Simulation summary

At the r²SCAN+rVV10 level, TiSnTe6 in C2/m shows an elastic constant C46 of -2.0 GPa.
According to r2SCAN, V2CoPd6 in Fmmm has a volume of 14 Å³/atom.
At the r2SCAN level, AgAu6Zn2 in P-62m, #189 shows an abs. cross section per particle volume (small sphere in water, 400–700 nm) of 27 μm²/μm³ and an abs. cross section per particle volume (small sphere in water, 700–1350 nm) of 1.9 μm²/μm³.
At the r2SCAN level, BaIn5 in Cmmm, #65 shows a bare intraband plasma frequency ħω_p of 5.14 eV, a smallest principal Drude plasma energy ħω_p of 4.04 eV, an energy of the lowest plasmon mode of 10.66 eV, a plasmonic figure of merit −ε′/ε″ at 633 nm of 1.2, a solar-weighted absorptance of an optically thick sample of 23 % and a visible light transmittance of a 10 nm film of 20 %.
According to r2SCAN, Fe6Ge6Zr in Immm, #71 has a volume of 14 Å³/atom. In the lab, Fe6Ge6Zr (P6/mmm) shows a volume of 13.59 Å³/atom (diffraction).
At the r2SCAN level, Ba2IKO6 in R-3, #148 shows a convex hull distance ΔE_hull of 0.0 meV atom⁻¹, a cohesive energy of 4.26 eV per atom, a mass per unit volume of 5.47 g/cm3 and a formation enthalpy with spin-orbit coupling of -1.930 eV per atom.
At the r2SCAN level, Ag4EuIn8 in I4/mmm, #139 shows an incompressibility of 60 GPa.
At the HSE06 level, Ba2HoNbO6 in Fm-3m (remark: 4f levels left out) shows a theoretical band gap E_g of 4.5 eV.
According to r2SCAN, CaNi2Si2 in I4/mmm, #139 (remark: metallic, and in good metals electrons carry most of the heat) has an electronic contribution to the thermal conductivity at 300 K (Wiedemann–Franz law) of 56 W/m·K, a ratio of bulk modulus to shear modulus of 1.82, a longitudinal wave speed c_L of 6.49 km/s, a v_t of 3.66 km/s, an average speed of sound of 4.07 km/s, a Θ_D of 490 K and a minimal lattice thermal conductivity (k_min) of 1.3 W/m·K.
According to r²SCAN+rVV10, Ga2Te2ICl in Cm has a volume of 34 Å³/atom.
According to r2SCAN, InPd6Sn in P4/mmm, #123 has an abs. cross section per particle volume (small sphere in water, 400–700 nm) of 14 μm²/μm³ and an abs. cross section per particle volume (small sphere in water, 700–1350 nm) of 3.4 μm²/μm³.
At the r2SCAN level, Ag2Cr2SbS6 in C2/m shows a total magnetic moment per atom of 0.0 Bohr magnetons per atom.
According to r2SCAN, La3Zn2 in I4/mmm, #139 has a shear modulus of 23.8 GPa, a Young's modulus of elasticity of 59.3 GPa, a Poisson ratio (ν) of 0.24, a mass per unit volume of 6.34 g/cm3, a bulk modulus (K) of 38.0 GPa and a universal anisotropy index A^U of 0.63.
According to r2SCAN, CdLi2O4Si in Pnma, #62 has a V_zz(Li) of 0.055 ×10²¹ V/m², an EFG asymmetry (Li) of 0.63, a magnitude of e²qQ/h at the Li site of 0.053 MHz, a highest zero-field quadrupole resonance frequency of the Li nuclei of 0.028 MHz, a V_zz(Cd) of -8.63 ×10²¹ V/m² and an EFG asymmetry (Cd) of 0.61.
At the r²SCAN+rVV10 level, BaCd2Sb2 in P-3m1, #164 shows an electron effective mass for density of states calculations of 0.43 mₑ, an effective density of states in the conduction band at 300 K of 7.2e+18 cm⁻³, a gap to the next-higher conduction band of 0.76 eV, a valence-band hole effective mass of 0.29 mₑ, a valence band DOS mass of 0.58 mₑ and a hole effective density of states (Nv) at 300 K of 1.1e+19 cm⁻³.
According to r²SCAN+rVV10, anti-Th3P4-type Bi3Tb4 has a Tb–Bi nearest-neighbor distance of 3.14 Å.
At the r2SCAN level, La4RuZn in F-43m shows a bare intraband plasma frequency ħω_p of 1.52 eV, an energy of the lowest plasmon mode of 10.66 eV, a plasmonic figure of merit −ε′/ε″ at 633 nm of 0.35, a solar-weighted absorptance of an optically thick sample of 35 %, a visible light transmittance of a 10 nm film of 21 % and an absorptive part ε_2 of the interband dielectric function averaged from 800 to 2500 nm of 60.
At the r2SCAN level, Nd3O7Ta in Cmcm, #63 shows an electron effective mass along [001] of 0.99 mₑ, an effective electron mass in the b direction of 2.7 mₑ and an electron effective mass along a of 4.7 mₑ.
At the r2SCAN level, Ag6BiZn6 in Immm, #71 shows a formation energy from the elements of 0.0 eV per atom.
According to r²SCAN+rVV10, MgNaSb in P4/nmm, #129 has a shear modulus of 18.3 GPa, a Young's modulus of elasticity of 45.8 GPa, a Poisson ratio (ν) of 0.25, a mass per unit volume of 3.46 g/cm3, a bulk modulus (K) of 30.3 GPa and a universal anisotropy index A^U of 0.55.
According to r2SCAN, IrAsP in P21/c has a convex hull distance ΔE_hull of 77 meV atom⁻¹, a cohesive energy of 5.10 eV per atom, a mass per unit volume of 10.07 g/cm3 and a formation enthalpy with spin-orbit coupling of -0.632 eV per atom.
At the r²SCAN+rVV10 level, Br3CoLa6Pt2 in C2/m, #12 shows a N(E_F) with SOC of 0.66 per eV per atom.
At the r2SCAN level, Cu3La2Pt in Pmm2, #25 shows a mean Bader charge on lanthanum atoms of 1.53 e, a mean Bader charge on platinum atoms of -1.38 e and a mean Bader charge on copper atoms of -0.56 e.
According to r2SCAN, Ag3B5Pt9 in P-62m, #189 has a formation energy from the elements of -0.1 eV per atom.